## TeO3 [R-3c]
PBEsol results
lowest zone-centre optic mode frequency (negative when imaginary): 197.6 cm⁻¹
lattice thermal conductivity (κxx + κyy + κzz)/3 at 300 K: 48.80 W/mK
κL (⊥ c, 300 K): 41.65 W/mK
c-axis κ_lat at 300 K: 63.11 W/mK
isotopically pure lattice thermal conductivity κ_pure at 300 K, averaged over x, y and z: 50.47 W/mK

## Ti2MoRu [Fm-3m]
LDA results
remark: without LO-TO splitting
highest phonon wavenumber at q = 0 (without LO–TO splitting): 279 cm⁻¹

## cubic Rb2SiF6 [Fm-3m]
WC results
volume per atom: 15 Å3/atom

## Hf2Mn3Ir [R-3m], -3% biaxial strain in the (11-20) plane
r²SCAN results
remark: not the ground state
a: 5.036 Å
length of lattice vector c: 12.25 Å
mass density: 12.98 g/cm^3
mean nearest-neighbor separation: 2.646 Å
shortest Mn–X distance (X in the first shell): 2.499 Å
largest Mn–ligand distance in the first coordination shell: 3.006 Å

## ScTaB4 [Immm, #71]
PBEsol results
polycrystalline longitudinal sound velocity: 8.693 km s⁻¹
isotropic aggregate VS: 5.670 km s⁻¹
ΘD (elastic): 882.8 K

## WMo2Se2Te4 [P3m1], +1% biaxial strain in the (0001) plane
optB88-vdW results
calculated smallest direct gap: 0.346 eV

## InNbO4 [P2/c]
r²SCAN results
remark: without LO-TO splitting
highest phonon wavenumber at q = 0 (without LO–TO splitting): 807 cm⁻¹
expt.: highest zone-centre phonon = 817 cm⁻¹ (powder, Raman spectroscopy)

## Zr2Ti2SnSb [I4mm]
WC results
volume per atom: 20 Å3/atom

## NiAl3 [Pmmm, #47]
HSEsol results
remark: doubtful
⟨vF⟩: 9.795 10⁵ m/s

## TaTi2MoP4 [Pmm2, #25]
PBEsol results
polycrystalline longitudinal sound velocity: 6.833 km s⁻¹
isotropic aggregate VS: 3.964 km s⁻¹
ΘD (elastic): 532.3 K

## LaYV2O8 [I-4m2, #119]
LDA+U results
conduction-band effective mass: 1.21 m_e

## α-Zn2V2O7, ε_biax = +3% in the (001) plane
PET-OMAD-S (machine-learned potential) results
volume per atom: 14 Å3/atom
expt.: unstrained Zn2V2O7 (C2/m): volume = 12.71 Å³/atom (diffraction)

## Ga8P7As [R3m, #160]
HSE06 results
calculated E_gap: 2.0 eV

## TiNi2Sn [Fm-3m, #225]
LDA results
electronic density of states near the Fermi level (within about 0.2 eV): 0.632 states/eV per atom
⟨vF⟩: 3.155 10⁵ m/s

## VMo5Ge2 [P-4m2, #115]
MACE-MPA-0 (machine-learned potential) results
Hill-averaged shear modulus GH: 102.0 GPa
Hill-averaged Young's modulus: 268.6 GPa
elastic tensor component C11: 421.1 GPa
elastic tensor component C12: 169.1 GPa
elastic tensor component C13: 156.2 GPa
elastic tensor component C33: 396.6 GPa

## Sr3SiO [Imma, #74]
r²SCAN results
remark: without LO-TO splitting
highest phonon wavenumber at q = 0 (without LO–TO splitting): 355 cm⁻¹

## VS [Pnma, #62], ε_biax = +1% in the (001) plane
AM05 results
electronic density of states near the Fermi level (within about 0.2 eV): 0.911 states/eV per atom
E_strained − E_unstrained: 2.070 meV per atom
mean in-plane stress σ∥ (positive = tensile): 2.699 GPa

## Rb2ZrF6 [Fm-3m, #225]
PBEsol results
remark: doubtful: two programs disagree under PBEsol
conduction-band effective mass: 7.06 m_e

## Co2Si [P-62m, #189]
r2SCAN+SOC results
electronic density of states near the Fermi level (within about 0.2 eV): 0.235 states/eV per atom
highest spin moment of any atom: 1.374 μB
largest absolute orbital contribution to an atom's magnetic moment: 0.044 μB

## GaAl2B2N5 [R3m]
vdW-DF2 results
conduction-band effective mass: 0.44 m_e

## Ag2HgGeS2TeSe [P1, #1]
PBEsol results
volume per atom: 25 Å3/atom

## IrPdCuAl [F-43m, #216], uniaxially strained by -1% along [110]
HSE06 results
remark: without LO-TO splitting
highest phonon wavenumber at q = 0 (without LO–TO splitting): 301 cm⁻¹

## InGa2 [I4/mmm, #139]
optB86b-vdW results
remark: doubtful: it includes the strain energy of another functional's geometry
ΔHf: 0.0 eV atom⁻¹

## RbFeSe2 [I-4m2, #119]
HSE06 results
remark: not the ground state; doubtful: it relaxed to a cell whose proportions differ from the given one's by over 8%
magnetization M: 1.2 μB/atom

## Ba2ZnSeO6 [Fm-3m]
MN15 results
calculated E_gap: 4.1 eV

## Li2TlGaTe4 [I-4, #82], uniaxially strained by -2% along [001]
r²SCAN results
a: 6.495 Å
length of lattice vector c: 12.19 Å
mass density: 5.155 g/cm^3
mean nearest-neighbor separation: 2.692 Å
shortest Te–X distance (X in the first shell): 2.626 Å
largest Te–ligand distance in the first coordination shell: 2.872 Å

## Ta2WRh [Fm-3m, #225]
LDA results
volume per atom: 16 Å3/atom

## RbIrS2 [R-3m]
MACE-MPA-0+D3(BJ) (machine-learned potential) results
ΔHf: -0.8 eV atom⁻¹

## MgGeZn3O5 [Imm2]
r²SCAN results
mass density: 4.908 g/cm^3
mean nearest-neighbor separation: 1.996 Å
a: 3.273 Å
b-axis length: 3.282 Å
length of lattice vector c: 23.50 Å
mean Ge-site bond distance (CN = 4): 2.188 Å

## Lu3Ni2Au [P4/mmm, #123]
BEEF-vdW results
remark: without LO-TO splitting
highest phonon wavenumber at q = 0 (without LO–TO splitting): 137 cm⁻¹

## Ga3AlN2As2 [Cm], on the lattice of Ga3AlN2P2
PBEsol results
remark: without LO-TO splitting
highest phonon wavenumber at q = 0 (without LO–TO splitting): 587 cm⁻¹

## ZnRh3 [P-6m2, #187]
HSE06 results
electronic density of states near the Fermi level (within about 0.2 eV): 0.638 states/eV per atom
⟨vF⟩: 5.201 10⁵ m/s